First-principles data

Calculations on Ag3AuS6 (space group P1) with r²SCAN yield a Hill-averaged shear modulus GH of 15.07 GPa, an isotropic Young's modulus in the Voigt–Reuss–Hill (VRH) scheme of 40.63 GPa, a Poisson's ratio (Hill) of 0.348, an aggregate compressional wave velocity VP of 3.377 km s⁻¹, an aggregate shear-wave velocity VS of 1.630 km s⁻¹ and an elastic-constant Debye temperature TD of 198.1 K.
With PBEsol, we obtain for Cs2KVBr6 (space group Fm-3m, no. 225) (ferromagnetic (111) planes stacked antiferromagnetically) a volume per atom of 34.8 Å³/atom.
Calculations on Be2HgSe3 (space group Cc, no. 9) with PBEsol yield a me* of 0.18 m0.
Calculations on AsNi2GaO6 (space group R3, no. 146) (constrained to the SbNi2GaO6 lattice) with HSE06 yield a net magnetic moment μ of 0.00 μB per atom.
With SCAN+rVV10, we obtain for β1-Cu3Al a D(E) averaged from about 0.2 eV below to about 0.2 eV above EF of 0.251 states/eV per atom and a Fermi velocity averaged over the Fermi surface of 12.29 10⁵ m/s.
Calculations on Pt2Cu2Mn (space group R-3m, no. 166) with r²SCAN (remark: not the ground state) yield an aggregate shear-wave velocity VS of 2.250 km s⁻¹ and an elastic-constant Debye temperature TD of 312.8 K.
With PET-OMAD-S (machine-learned potential), we obtain for LuNbN2 (space group P63/mmc, no. 194) (remark: without LO-TO splitting) a highest-frequency Γ mode without LO–TO splitting of 658 cm^-1.
With MACE-MPA-0 (machine-learned potential), we obtain for NiRu6Al (space group P4/mmm, no. 123) a lowest zone-centre optic mode frequency (negative when imaginary) of 74.06 cm^-1.
Calculations on C6I6 (space group P21/c) (-1.5% biaxial strain in the (001) plane) with LDA yield a me* of 0.69 m0.
With PBEsol+SOC, we obtain for Fe8Li3ZnGe4 (space group I4/mmm) a net magnetic moment μ of 0.87 μB per atom.
Calculations on GaAl5P5As (space group P3m1, no. 156) with sX-LDA yield a me* of 0.32 m0.
With PBEsol, we obtain for Lu5CuSe6S2 (space group R3m) a harmonic mean of the directional hole effective masses of 0.797 m0.
Calculations on ordered NiSe1.5S0.5 (space group C2/m, no. 12) with r2SCAN+D3(BJ) yield a lattice parameter along the a axis of 11.50 Å, a length of lattice vector b of 3.495 Å, a length of lattice vector c of 11.43 Å, a density of 6.230 g cm⁻³, a ⟨dNN⟩ of 2.330 Å and an angle β between the conventional lattice vectors a and c of 116.3 degrees.
With HSE06+D3, we obtain for CO2 (space group P42/mnm, no. 136) (P = 2 GPa) (remark: doubtful: two programs disagree under rVV10) a volume change of -15.17 %.
With vdW-DF-cx, we obtain for SrCu (space group P63/mmc, no. 194) an elastic constant C33 of 47.23 GPa, an elastic constant C44 of 5.52 GPa, a Poisson's ratio (Hill) of 0.339, an aggregate compressional wave velocity VP of 3.339 km s⁻¹, an aggregate shear-wave velocity VS of 1.649 km s⁻¹ and an elastic-constant Debye temperature TD of 179.0 K.
Calculations on C2H6Cd (space group P21/c, no. 14) with optB86b-vdW yield a calculated band gap Eg of 3.60 eV.
With PBEsol, we obtain for ZrRuSi (space group Pnma) (-1.2% uniaxial strain along [001]) a D(E) averaged from about 0.4 eV below to about 0.4 eV above EF of 0.528 states/eV per atom, an E(ε) − E(0) of 0.793 meV per atom and a σ_uniaxial (tensile > 0) of -1.278 GPa.
Calculations on Si2H4O2SSe (space group Pc, no. 7) with PBEsol (remark: doubtful: it includes the strain energy of another functional's geometry) yield an E_form of -0.44 eV atom⁻¹.
With r²SCAN, we obtain for SrBiFeNbO6 (space group R3, no. 146) a volume per atom of 13.2 Å³/atom.
Calculations on Cu7Cd (space group Fm-3m, no. 225) with PET-OMAD-S (machine-learned potential) yield an incompressibility of 138 GPa.
In the lab, CoFe (Pm-3m) shows an ordered moment of 2.9 μB (for Fe). Calculations on CsCl-type CoFe with PBEsol+SOC yield a D(E) averaged from about 0.2 eV below to about 0.2 eV above EF of 0.822 states/eV per atom, a highest spin moment of any atom of 2.714 μ_B and a maximum absolute site-resolved orbital moment m_orb of 0.066 μ_B.
Calculations on Ni8Ge (space group I4/mmm, no. 139) with PBEsol yield a volume per atom of 10.6 Å³/atom.
Calculations on HfV2WO10 (space group P4, no. 75) with r²SCAN (remark: doubtful: the cell's symmetry or starting geometry may have kept it from a lower structure) yield a lattice parameter along the a axis of 6.856 Å and a density of 5.519 g cm⁻³.
Calculations on MoS2 (space group P42/mnm) with HSE06 yield a D(E) averaged from about 0.2 eV below to about 0.2 eV above EF of 0.413 states/eV per atom.
Calculations on Cu3In2 (space group C2/m, no. 12) with PET-OMAD-S (machine-learned potential) yield a Hill-averaged shear modulus GH of 34.04 GPa, an isotropic Young's modulus in the Voigt–Reuss–Hill (VRH) scheme of 91.46 GPa, a total energy with respect to the P-3m1 structure of 30.32 meV per atom, a Poisson's ratio (Hill) of 0.344, an aggregate compressional wave velocity VP of 4.014 km s⁻¹ and an aggregate shear-wave velocity VS of 1.959 km s⁻¹.
Calculations on ordered In0.8Ga0.2As0.8Sb0.2 (space group R3m, no. 160) with r²SCAN yield an E_form of -0.36 eV atom⁻¹.
Calculations on MgSnBi2 (space group P4/mmm, no. 123) with PBEsol yield an E_form of -0.03 eV atom⁻¹.
In experiments on unstrained CuGaS2 (chalcopyrite, I-42d), the band gap is 2.4 eV. Calculations on chalcopyrite CuGaS2 (uniaxially strained by -1% along [110]) with HSE06 yield a calculated band gap Eg of 2.23 eV.
Calculations on MoNi4Pd2Zn (space group P-4m2, no. 115) with MACE-MPA-0 (machine-learned potential) yield an incompressibility of 177 GPa.
With SevenNet-l3i5 (machine-learned potential), we obtain for Ti6CSe2 (space group C2/m, no. 12) a Hill-averaged shear modulus GH of 51.58 GPa, an isotropic Young's modulus in the Voigt–Reuss–Hill (VRH) scheme of 137.9 GPa, a Poisson's ratio (Hill) of 0.337, an aggregate compressional wave velocity VP of 6.187 km s⁻¹, an aggregate shear-wave velocity VS of 3.066 km s⁻¹ and an elastic-constant Debye temperature TD of 412.0 K.
With PBEsol, we obtain for Hf2CoIn (space group P4/mmm, no. 123) (ferromagnetic (110) planes stacked antiferromagnetically) a volume per atom of 18.1 Å³/atom.
With r²SCAN, we obtain for BaPbHf2O6 (space group Pmm2) an E_form of -3.31 eV atom⁻¹.